CoAu6In2 (space group C2/m) by PBEsol → magnetization M 0.16 μB/atom
tetragonal germanium oxide by SevenNet-l3i5 (machine-learned potential) → E_form -1.61 eV per atom; vs expt.: formation enthalpy = -580.1 kJ/mol (298.15 K)
Al3SbO7 (space group R3m) by HSE06 → average electron effective mass 0.51 m_0
Heusler Co2MnGa (space group Fm-3m) by MACE-MPA-0 (machine-learned potential) → longitudinal sound speed in the polycrystalline material 5.890 km s⁻¹, isotropic aggregate V_S 3.313 km s⁻¹, elastic Debye temperature θ_D 481.6 K; vs expt.: Debye temperature = 360 K (L21 full Heusler, single crystal, calorimetric, specific heat)
KNiAu3C6N6 (space group P312) by PBEsol → E_form 0.29 eV per atom
BaNb3O8 (space group P21/m) by PBEsol → average volume per atom 15.1 A^3/atom
Sc4Ag2CuAl (space group R-3m) by PBEsol → average volume per atom 18.7 A^3/atom
Mg2Hg3SeSTe3 (space group C2221) by PBEsol → E_form -0.43 eV per atom